Q: What does r²SCAN give for a (110) slab of CaF2-type nickel disilicide (d_slab = 3.8 Å)?
A: The E_vac − EF is 4.50 eV.
In experiments on NiSi2 (Fm-3m), the work function is 5.03 eV.

Task: estimate the PBE0@PBE result for a 2D form of rhombohedral InGaSSe (R3m) (number of layers: 2).
Answer: theoretical energy gap 2.57 eV

Task: estimate the LDA result for a (11-20) slab of trigonal intermetallic BaGa4Sn (P3m1) (d_slab = 7.1 Å) (remark: doubtful).
Answer: E_vac − EF 3.20 eV

Q: What does LAK give for Ga substituting for Si in Si2N2O (Cmc21) (1 in 12) (remark: doubtful: it includes the strain energy of another functional's geometry)?
A: The substitution energy E_sub is 4.32 eV.

Task: estimate the MACE-MPA-0+D3(BJ) (machine-learned potential) result for tetragonal ordered Sn0.75Ge0.25O2 (I-42m).
Answer: heat of formation -1.81 eV atom⁻¹

Q: What does optB88-vdW give for a 2D form of tetragonal iron telluride (1-layer)?
A: The largest local spin magnetic moment μ_spin is 1.937 μB.

Q: What does r²SCAN give for a (11-20) slab of trigonal Ti2ZrCN2 (P3m1) (d_slab = 6.2 Å)?
A: The theoretical energy gap is 0.00 eV.

Q: What does PBE give for a (111) surface slab of nickel (~10 Å thick, outermost Ni replaced by Au) (remark: doubtful)?
A: The separation between a replacement atom and the closest atom in the rest of the thin film is 2.907 Å.

Task: estimate the PBEsol result for tetragonal Hf4Si4P2ICl (I4mm).
Answer: heat of formation -0.79 eV atom⁻¹

Task: estimate the PBE result for a (11-20) slab of rhombohedral magnesium silicon nitride (R-3m) (d_slab = 4.2 Å).
Answer: theoretical energy gap 0.44 eV
As measured, bulk MgSiN2 (wurtzite-type superstructure, orthorhombic, Pna21) has a band gap of 5.6 eV (powder, X-ray absorption and emission spectroscopy).

Task: estimate the rev-vdW-DF2 result for a (100) slab of D022 tantalum trialuminide (I4/mmm) (d_slab = 7.7 Å).
Answer: E_vac − EF 4.55 eV
Measurements on TaAl3 (phase not stated) find a work function of 3 eV (1500 K, approximate).

Q: What does r²SCAN give for rhombohedral magnesium zinc titanium oxide (MgZnTi2O6) (R3)?
A: The mass density is 4.541 g/cm^3, the mean nearest-neighbour (NN) spacing is 1.907 Å, the lattice parameter a is 5.066 Å, the cell length c is 13.89 Å, the average bond length from Zn to its 6 closest atoms is 2.131 Å and the average bond length from Mg to its 6 closest atoms is 2.094 Å.

Q: What does WC give for orthorhombic hafnium cobalt iridium silicide (HfCoIrSi2) (Cmme)?
A: The density of electronic states g(E) within roughly 0.2 eV on either side of the Fermi level is 0.473 states/eV per atom, the spin polarization near the Fermi level is 3.86 % and the largest local spin magnetic moment μ_spin is 0.118 μB.

Task: estimate the r²SCAN result for a (100) slab of orthorhombic TiNiGeSi (Pmn21) (d_slab = 3.8 Å).
Answer: surface energy 1.31 J m-2

Q: What does HSE06@PBE give for a (111) surface slab of silver oxide (~8 Å thick, outermost O replaced by S)?
A: The theoretical energy gap is 2.12 eV.

Q: What does rev-vdW-DF2 give for a neutral niobium antisite on the tungsten site in trigonal NbWSSe3 (P3m1) (24-atom supercell, elemental reference states)?
A: The energy of formation is -0.89 eV.

Task: estimate the PBE0+D3(BJ)-ATM result for rhombohedral IGZO (R3m).
Answer: theoretical energy gap 3.85 eV
Experiment gives InGaZnO4 (R-3m) a band gap of 3.27 eV (powder, optical gap).

Q: What does PBEsol give for the (110) surface of rock-salt ScN (Fm-3m) (6.3 Å film)?
A: The E_vac − E_CBM is 2.62 eV.

Q: What does PBE give for the (10-10) surface of NiPt (R-3m) (3.9 Å film)?
A: The surface energy is 1.87 J m-2.

Q: What does rev-vdW-DF2 give for a (001) slab of orthorhombic ordered Hf0.5Zr0.5N (Pmmn) (d_slab = 16.5 Å)?
A: The density of electronic states g(E) within roughly 0.2 eV on either side of the Fermi level is 0.332 states/eV per atom.

Task: estimate the r²SCAN result for a sheet of TiCrS4 (P2/m) (1 layer) (remark: doubtful: it includes the strain energy of another functional's geometry).
Answer: heat of formation -1.09 eV atom⁻¹

Task: estimate the r2SCAN+SOC result for orthorhombic scandium zirconium gallium germanide (ScZrGa2Ge2) (Amm2).
Answer: density of electronic states g(E) within roughly 0.2 eV on either side of the Fermi level 0.366 states/eV per atom

Q: What does PBE give for alpha-strontium disilicide?
A: The atomic volume is 23.6 A^3/atom.
In the lab, it shows a volume of 23.04 Å³/atom (diffraction).

Q: What does PET-OMat-S (machine-learned potential) give for a (11-20) slab of rhombohedral intermetallic AuAg (R-3m) (d_slab = 8.8 Å)?
A: The surface energy is 0.84 J m-2.

Q: What does PBE give for substitutional germanium on the aluminum site in rhombohedral indium aluminum sulfide (InAlS3) (R32) (substituted fraction x = 1/6) (remark: doubtful: it includes the strain energy of another functional's geometry)?
A: The substitution energy E_sub is 2.50 eV.

Task: estimate the PBEsol result for monoclinic ordered GaAs0.25Sb0.75 (Cm).
Answer: theoretical energy gap 0.00 eV
In experiments on GaAs0.25Sb0.75 (alloy, F-43m), the band gap is 0.68 eV (polycrystal, 300 K, optical).

Task: estimate the MACE-MPA-0 (machine-learned potential) result for GeSn4SiN8 (Pm).
Answer: atomic volume 15.1 A^3/atom

Task: estimate the PET-OMAD-S (machine-learned potential) result for In substituting for Rh (site 1 of 2) in Rh3IrO8 (C2/m) (1 in 6).
Answer: substitution energy E_sub -0.51 eV

Q: What does BLYP+D3 give for Cd substituting for Ga (next to 1 Ga and 3 Se) in Ga2SeS (P-6m2) (1 in 16) (remark: doubtful: it includes the strain energy of another functional's geometry)?
A: The substitution energy E_sub is 0.69 eV.

Task: estimate the PBEsol result for tetragonal intermetallic BaZn2Sn2 (P4/nmm).
Answer: atomic volume 24.7 A^3/atom
Experiment gives BaZn2Sn2 (P4/nmm) a volume of 24.92 Å³/atom (diffraction).

Q: What does PBEsol give for neutral interstitial hydrogen in ε-ditungsten carbide (27-atom supercell)?
A: The density of electronic states g(E) within roughly 0.4 eV on either side of the Fermi level is 0.537 states/eV per atom.

Task: estimate the WC result for orthorhombic zinc monoantimonide.
Answer: theoretical direct gap Eg,dir 0.499 eV